Calculated properties

Calculations on Hf3Zr5N8 (space group P-6m2) (P-6m2 order with 12% unlike pairs) with r²SCAN yield a volume of 12 Å³/atom. Calculations on B2 MgAg (space group Pm3̄m) (at 16 GPa) with GGA-PBE yield a volume of 16 Å³/atom. In the lab, MgAg (Pm-3m) at ambient pressure shows a volume of 18.00 Å³/atom (diffraction). With LDA, we obtain for Al4NPAs2 (space group Pmm2) a volume of 20 Å³/atom. With PBE+U, we obtain for Gd₂La₂Ni₃O₁₀ (space group I4/mmm) a net spin moment of 1.1 μB/atom. With GGA-PBEsol, we obtain for Fe2PtNi9 (space group P4/mmm) a volume of 11 Å³/atom. With GGA-PBEsol, we obtain for ScAgS₂ (space group R3m) a CBM effective mass of 0.65 m_0. With GGA-PBEsol, we obtain for ordered Hf₀.₂₅Zr₀.₂₅Ti₀.₅Se₂ (space group Pmm2) (-2% biaxial strain in the (001) plane) a volume of 23 Å³/atom. With GGA-PBE, we obtain for ordered In₀.₂₅Sc₀.₇₅N (space group Pmm2) (+3% biaxial strain in the (001) plane) a volume of 14 Å³/atom.